We ran revPBE on NaCrSe2 in R-3m and found that its maximum atom-resolved spin moment is 2.921 μB. When it is measured, the ordered moment is 2.36 μB (for Cr, powder neutron diffraction).
When the (112̄0) surface of rhombohedral MnHgTe₂ (manganese mercury telluride) in R3m, rhombohedral (6.8 Å thick) is calculated with DFT-PBEsol (remark: not the ground state), the maximum atom-resolved spin moment is 4.130 μB.
We ran PBE+D3(BJ) on a two-dimensional structure of tolbachite (copper(II) chloride) in C2/m, monoclinic (3 ML) and found that its maximum atom-resolved spin moment is 0.498 μB.
We ran DFT-PBE on the (001) surface of monoclinic MnWO₄ (manganese tungstate) in P2/c, monoclinic (5.0 Å thick) and found that its maximum atom-resolved spin moment is 4.465 μB.
When a two-dimensional structure of CdCl2-type cobalt chloride (2 ML) is calculated with rVV10, the maximum atom-resolved spin moment is 2.507 μB.
We ran LDA+U on cubic CuAlCr₄S₈ (copper aluminum chromium sulfide) in F4̄3m, cubic and found that its maximum atom-resolved spin moment is 3.104 μB. In experiments on it, the ordered moment is 2.2 μB (for Cr, 2 K, powder neutron diffraction).
We ran PBE+U on orthorhombic MnCoF₄ (manganese cobalt fluoride) in Cmm2, orthorhombic and found that its maximum atom-resolved spin moment is 4.703 μB.
When rhombohedral CrBr₃ (chromium tribromide) in R3̄, rhombohedral is calculated with SCAN, the maximum atom-resolved spin moment is 2.775 μB. Measurements on it find an ordered moment of 2.74 μB (rhombohedral layered, for Cr, 6 K, neutron powder diffraction).
We ran MS2 on rhombohedral Bi₂MnFeO₆ (bismuth manganese iron oxide) in R3, rhombohedral (remark: doubtful: the run may have ended in a false, metastable or unconverged electronic or spin state) and found that its maximum atom-resolved spin moment is 2.802 μB.
We ran DFT-PBEsol on a neutral fluorine vacancy (VF) in PbFCl-type BaFBr (24-atom host supercell) and found that its maximum atom-resolved spin moment is 0.031 μB.
We ran DFT-PBEsol on the (112̄0) surface of rhombohedral CsCrS₂ (cesium chromium sulfide) in R3̄m, rhombohedral (7.3 Å thick) and found that its maximum atom-resolved spin moment is 2.788 μB.
We ran vdW-DF on the (0001) surface of hexagonal Mn-Zn compound MnZn₃ in P6₃/mmc, hexagonal (4.3 Å thick) and found that its maximum atom-resolved spin moment is 3.513 μB.